Computed values

When rhombohedral YSc3Se3S3 [R3, rhombohedral] is calculated with DFT-HSE06, the calculated band-gap energy is 2.45 eV.
We ran DFT-HSE06 on trigonal SnHf3S5Te3 [P3m1, trigonal] and found that its calculated band-gap energy is 0.00 eV.
When rhombohedral In2AgNi2Pd3 [R3m, rhombohedral] is calculated with HISS, the calculated band-gap energy is 0.00 eV.
When WMo2NbSe8 [P3m1] is calculated with DFT (LDA), the calculated band-gap energy is 0.00 eV.
We ran HSE06+D3(BJ) on tetragonal Cu2Sb2O2SSe [P4mm, tetragonal] and found that its calculated band-gap energy is 0.91 eV.
We ran DFT-HSE06 on rhombohedral Al2PAs [R3m, rhombohedral] (-2.4% equibiaxial strain in (10-10), other strain components zero) and found that its calculated band-gap energy is 1.84 eV.
We ran DFT-r2SCAN on orthorhombic KRbC2O2 [Cmcm, orthorhombic] and found that its calculated band-gap energy is 2.81 eV.
When MgK2SiTeSe3 [Cm] (on the lattice of MgTl2SiTeSe3) is calculated with DFT-HSE06, the calculated band-gap energy is 3.07 eV.
We ran DFT-HSE06 on orthorhombic Cu2CdSnSe4 (copper cadmium tin selenide) [Fmm2, orthorhombic] and found that its calculated band-gap energy is 0.63 eV. Experimentally, Cu2CdSnSe4 (I-42m) has a band gap of 0.96 eV.
When keatite (silicon(IV) oxide) (shear strain of +2.4% between the [001] and [110] directions) is calculated with DFT-r2SCAN, the calculated band-gap energy is 6.28 eV. Experimentally, unstrained SiO2 (quartz, P3121) has a band gap of 9.0 eV (approximate).
When ZnCdMnNbO6 [P1] (spins alternating (001) planes) is calculated with DFT-HSE06, the calculated band-gap energy is 3.05 eV.
When trigonal Sn3TaS2Se6 [P3m1, trigonal] (at 4.5 GPa) is calculated with vdW-DF2, the calculated band-gap energy is 0.00 eV.